Computed values

The point defect Zn_Ga in chalcopyrite copper gallium sulfide in I-42d (sublattice concentration 1/8) was studied in DFT-HSE06 (remark: doubtful), where its calculated widest gap in the density of states around E_F equals 2.205 eV. Experiment gives undoped CuGaS2 (chalcopyrite, I-42d) a band gap of 2.5 eV (298 K).
The point defect Hg_Te[0] (next to 4 Hg) in orthorhombic BeHg3Se2Te2 in Pmm2 (calculated in a cell of 32 atoms) was studied in SCAN0, where its calculated widest gap in the density of states around E_F equals 1.592 eV and its calculated energy of the lowest unoccupied state relative to the highest occupied state equals 1.592 eV.
O substituting for F (site 1 of 6) in MgScAg2F7 in Imm2 (1 in 28) was studied in DFT-PBEsol (remark: doubtful), where its calculated widest gap in the density of states around E_F equals 1.414 eV.
Within DFT-PBEsol, the point defect Si_P (site 5 of 6) in orthorhombic ordered Ga0.375Al0.625P in Amm2 (sublattice concentration 1/16) is found to have a calculated widest gap in the density of states around E_F of 1.040 eV and a calculated energy of the lowest unoccupied state relative to the highest occupied state of 0.000 eV.
The point defect N_O (site 2 of 3) in tetragonal Sr2MnGe2O7 in P-42_1m (sublattice concentration 1/28) was studied in DFT-HSE06 (remark: doubtful: the cell's symmetry or starting geometry may have kept it from a lower structure), where its calculated widest gap in the density of states around E_F equals 2.272 eV and its calculated energy of the lowest unoccupied state relative to the highest occupied state equals 0.094 eV. Experimentally, undoped Sr2MnGe2O7 (P-421m) has a band gap of 3.5 eV (powder, diffuse reflectance).
Within DFT-r2SCAN, the point defect Ca_Rb in cubic Rb2LiInF6 in Fm-3m (sublattice concentration 1/8) is found to have a calculated widest gap in the density of states around E_F of 4.506 eV and a calculated energy of the lowest unoccupied state relative to the highest occupied state of 0.889 eV.
Within DFT (LDA), Cd substituting for Al (site 1 of 2) in HgAl2S4 in I-4 (1 in 10) is found to have a calculated widest gap in the density of states around E_F of 1.960 eV and a calculated energy of the lowest unoccupied state relative to the highest occupied state of 0.000 eV.
The point defect Zn_Cd[0] in rhombohedral ordered Cd0.25Zn0.75O in R-3m (calculated in a cell of 32 atoms) was studied in DFT-HSE06, where its calculated widest gap in the density of states around E_F equals 2.013 eV and its calculated energy of the lowest unoccupied state relative to the highest occupied state equals 2.013 eV. As measured, Cd0.25Zn0.75O (alloy, P63mc) has a band gap of 2.46 eV (film, near-band-edge luminescence).
Within DFT-HSE06, the point defect Na_Si in α-quartz silica in P3_221 (dopant: Na, 5.56%) (remark: doubtful: the cell's symmetry or starting geometry may have kept it from a lower structure) is found to have a calculated widest gap in the density of states around E_F of 4.464 eV, a calculated energy of the lowest unoccupied state relative to the highest occupied state of 0.313 eV, a total magnetization of the cell of 3 μB and a maximum spin magnetic moment on a single atom of 0.666 μB. When undoped SiO2 (quartz, P3121) is measured, the band gap is 9.0 eV (approximate).
Ge substituting for Mo in 3R-MoS2 in R3m (1 in 16) was studied in MS1 (remark: doubtful: the moment doesn't fit the electron count, so bands are partly filled on this k-mesh), where its calculated widest gap in the density of states around E_F equals 0.856 eV and its calculated energy of the lowest unoccupied state relative to the highest occupied state equals 0.000 eV.
Within DD-RSH-CAM, chalcopyrite cadmium silicon arsenide is found to have a calculated widest gap in the density of states around E_F of 1.260 eV and a calculated energy of the lowest unoccupied state relative to the highest occupied state of 1.260 eV. Measurements on CdSiAs2 (I-42d) find a band gap of 1.51 eV (chalcopyrite).
Within DFT-PBEsol, the point defect Na_Mg in orthorhombic Mg2PN3 in Cmc2_1 (sublattice concentration 1/16) is found to have a calculated widest gap in the density of states around E_F of 3.519 eV and a calculated energy of the lowest unoccupied state relative to the highest occupied state of 0.000 eV. As measured, undoped Mg2PN3 (Cmc21) has a band gap of 5.0 eV (powder, diffuse reflectance).
The point defect S_i[0] in rhombohedral Cd7HgS7Se in R3m (calculated in a cell of 48 atoms) was studied in DFT-HSE06, where its calculated widest gap in the density of states around E_F equals 1.168 eV and its calculated energy of the lowest unoccupied state relative to the highest occupied state equals 1.168 eV.
Zr substituting for Sc in Lu2ScAlO6 in C2/m (1 in 4) was studied in DFT-HSE06, where its calculated widest gap in the density of states around E_F equals 4.094 eV, its calculated energy of the lowest unoccupied state relative to the highest occupied state equals 1.047 eV, its total magnetization of the cell equals 1 μB and its maximum spin magnetic moment on a single atom equals 0.329 μB.
Cs substituting for K in K2Te3 in Pnma (1 in 24) was studied in LC-ωPBE, where its calculated widest gap in the density of states around E_F equals 6.079 eV and its calculated energy of the lowest unoccupied state relative to the highest occupied state equals 6.079 eV.
Within DFT-HSE06, Cl substituting for Se (next to 1 Cd, 2 In and 1 Li) in LiCdInSe3 in Cm (1 in 18) is found to have a calculated widest gap in the density of states around E_F of 1.837 eV and a calculated energy of the lowest unoccupied state relative to the highest occupied state of 0.000 eV.
Within DFT-HSE06, Se substituting for Cd in CdIn2O4 in I41/amd (1 in 4) is found to have a calculated widest gap in the density of states around E_F of 1.091 eV and a calculated energy of the lowest unoccupied state relative to the highest occupied state of 1.020 eV.
Within DFT-HSE06, the point defect Vac_Ge[0] (site 1 of 2) in tetragonal ZrGe5N8 in I-4 (calculated in a cell of 28 atoms) is found to have a calculated widest gap in the density of states around E_F of 1.337 eV, a calculated energy of the lowest unoccupied state relative to the highest occupied state of 1.337 eV, a total magnetization of the cell of 4 μB and a maximum spin magnetic moment on a single atom of 0.682 μB.
Within r2SCAN+rVV10, the point defect Sn_Ge (site 2 of 2) in monoclinic Co2Ge3O8 in C2/m (sublattice concentration 1/6) is found to have a calculated widest gap in the density of states around E_F of 1.413 eV and a calculated energy of the lowest unoccupied state relative to the highest occupied state of 1.413 eV.
In substituting for Zn (site 1 of 2) in Zn2SnSiAs4 in I-4 (1 in 8) was studied in DFT-HSE06, where its calculated widest gap in the density of states around E_F equals 1.122 eV and its calculated energy of the lowest unoccupied state relative to the highest occupied state equals 0.000 eV.
Within DD-RSH-CAM, the point defect Ce_Sr in orthorhombic SrSnO3 (strontium stannate) in Imma (dopant: Ce, 25%) (remark: doubtful: the moment doesn't fit the electron count, so bands are partly filled on this k-mesh) is found to have a calculated widest gap in the density of states around E_F of 2.849 eV, a calculated energy of the lowest unoccupied state relative to the highest occupied state of 0.000 eV, a total magnetization of the cell of 1 μB and a maximum spin magnetic moment on a single atom of 0.986 μB. Experiment gives undoped SrSnO3 (orthorhombic perovskite, Pnma) a band gap of 4.27 eV (indirect).
The point defect Zn_Sn in pyrite-type tin dioxide (sublattice concentration 1/16) was studied in N12, where its calculated widest gap in the density of states around E_F equals 1.037 eV and its calculated energy of the lowest unoccupied state relative to the highest occupied state equals 0.000 eV. Measurements on undoped SnO2 (P42/mnm) find a band gap of 3.6 eV (300 K, optical).
Within GW (G0W0 from r2SCAN), triclinic HgZnC4N4S4 in P1 is found to have a calculated widest gap in the density of states around E_F of 4.557 eV and a calculated energy of the lowest unoccupied state relative to the highest occupied state of 4.557 eV.
tetragonal InAl2NP2 in I-4m2 was studied in DFT-r2SCAN, where its calculated widest gap in the density of states around E_F equals 0.672 eV and its calculated energy of the lowest unoccupied state relative to the highest occupied state equals 0.672 eV.
Sc substituting for Mg (4-fold site) in Mg3BN3 in P4/mmm (1 in 24) was studied in DFT-HSE06, where its calculated widest gap in the density of states around E_F equals 1.239 eV and its calculated energy of the lowest unoccupied state relative to the highest occupied state equals 0.000 eV.
Within DFT-HSE06, the point defect Lu_La in rhombohedral La2Y2Zr3O12 in R-3 (sublattice concentration 1/4) is found to have a calculated widest gap in the density of states around E_F of 5.705 eV and a calculated energy of the lowest unoccupied state relative to the highest occupied state of 5.705 eV.
Au substituting for In (site 1 of 2) in bixbyite In2O3 in Ia-3 (1 in 16) was studied in DFT-HSE06 (remark: doubtful), where its calculated widest gap in the density of states around E_F equals 1.621 eV. Experimentally, undoped In2O3 (Ia-3) has a band gap of 2.6 eV.
The point defect Vac_Ti[0] in rhombohedral Na2TiTeO6 in R3 (calculated in a cell of 40 atoms) was studied in DSH (remark: doubtful), where its calculated widest gap in the density of states around E_F equals 2.089 eV.
trigonal CsCdTlCl6 in P312 was studied in DFT-r2SCAN, where its calculated widest gap in the density of states around E_F equals 2.888 eV and its calculated energy of the lowest unoccupied state relative to the highest occupied state equals 2.888 eV.
Within DFT-HSE06, the point defect Hg_Tl in rhombohedral Tl3TaS3Se in R3m (sublattice concentration 1/12) is found to have a calculated widest gap in the density of states around E_F of 1.177 eV, a calculated energy of the lowest unoccupied state relative to the highest occupied state of 0.779 eV, a total magnetization of the cell of 1 μB and a maximum spin magnetic moment on a single atom of 0.299 μB.
The point defect Vac_F[0] (site 2 of 2) in monoclinic CsH4MnO2F4 in C2/c (calculated in a cell of 24 atoms) was studied in DD-RSH-CAM (remark: doubtful), where its calculated widest gap in the density of states around E_F equals 7.018 eV.
Within HSEsol, the point defect Ac_i[0] in rhombohedral NaAcTe2 in R-3m (calculated in a cell of 28 atoms) (remark: doubtful: a label or description may not fit the structure that was computed) is found to have a calculated widest gap in the density of states around E_F of 1.626 eV.